At the PBE+D3 level, delta-TiH2 (space group Fm-3m) shows a net spin moment of 0.0 μ_B/atom.
According to SCAN, Ba<sub>4</sub>B<sub>11</sub>O<sub>20</sub>F (space group Cmc2<sub>1</sub>) has a volume per atom of 12 Å³ per atom. As measured, it has a volume of 12.04 Å³/atom (296 K, diffraction).
According to r2SCAN+D4, with HSE06's ε∞, Sm-211 (BaSm<sub>2</sub>CuO<sub>5</sub>) has a static dielectric constant of 19. When it is measured, the static permittivity is 16.5 (ceramic, microwave frequency).
According to r2SCANh, weissbergite (TlSbS<sub>2</sub>) has a computed direct gap E<sub>g</sub>^dir of 2.24 eV. In the lab, it shows a smallest direct gap of 1.69 eV (300 K, reflectivity).
According to GGA-PBEsol, Si-wadeite (K<sub>2</sub>Si<sub>4</sub>O<sub>9</sub>) has a computed direct gap E<sub>g</sub>^dir of 5.02 eV.
According to PBE+D3, D022 TiAl<sub>3</sub> has a ΔH<sub>f</sub> of -0.4 eV/atom. Measurements on it find a formation enthalpy of -146.4 kJ/mol (DO22, 298 K).
At the LAK level, 1T-CrTe<sub>2</sub> shows a unit cell dimension a of 4.010 angstrom and a c-axis lattice parameter of 6.278 angstrom. In the lab, it shows a = 3.79, c = 6.1 Å (1T, quoted from earlier experiment).
According to HSEsol, LiSrBO3 (space group P21/c) has a computed bandgap of 6.2 eV. Measurements on LiSrBO3 (P21/c) find an optical gap of 5.81 eV (powder, sol-gel phosphor host, Gd-doped samples studied, diffuse reflectance).
According to GGA-PBEsol, ThCr2Si2-type BaPd2As2 (space group I4/mmm) has a ΔH<sub>f</sub> of -0.8 eV/atom.
According to HSE06 with spin-orbit coupling, natrotantite (Na<sub>2</sub>Ta<sub>4</sub>O<sub>11</sub>) (on the r2SCAN structure) has a computed direct gap E<sub>g</sub>^dir of 5.13 eV. Measurements on it find a smallest direct gap of 4.5 eV (powder, UV-vis diffuse reflectance).
According to RPBE, Pb4Ga4GeS12 (space group P-421c) has a ΔH<sub>f</sub> of -0.6 eV/atom.
According to r²SCAN, BaY<sub>2</sub>CuO<sub>5</sub> (space group Pnma) has a volume per atom of 14 Å³ per atom. In the lab, it shows a volume of 13.67 Å³/atom (diffraction).
According to B3LYP, rock-salt AgBr (space group Fm-3m) (remark: of the electrons alone, at long wavelengths) has a refractive index n of 2.15 and an optical birefringence of 0.000. Experiment gives it a refractive index of 2.25 (bromyrite, at 589 nm, cubic).
According to vdW-DF2, blue vitriol (CuSO<sub>4</sub>·5H<sub>2</sub>O) has a unit cell dimension a of 6.110 angstrom, a cell length b of 6.155 angstrom, a c-axis lattice parameter of 10.965 angstrom, a unit cell angle ∠(b, c) of 77.91 degrees, a β angle of 82.34 degrees and a unit-cell parameter γ of 73.08 degrees. As measured, it has a = 5.968, b = 6.096, c = 10.637 Å (single crystal, 100 K, single-crystal X-ray diffraction, on the paper's own axes).
According to optB88-vdW, orthorhombic Al<sub>2</sub>W<sub>3</sub>O<sub>12</sub> (remark: without LO-TO splitting) has a maximum zone-center phonon frequency (no LO-TO splitting) of 1028 cm⁻¹.
At the GGA-PBEsol level, Cr<sub>23</sub>C<sub>6</sub> (space group Fm-3m) shows a volume per atom of 10 Å³ per atom. In experiments on Cr23C6 (Fm-3m), the volume is 10.41 Å³/atom (diffraction).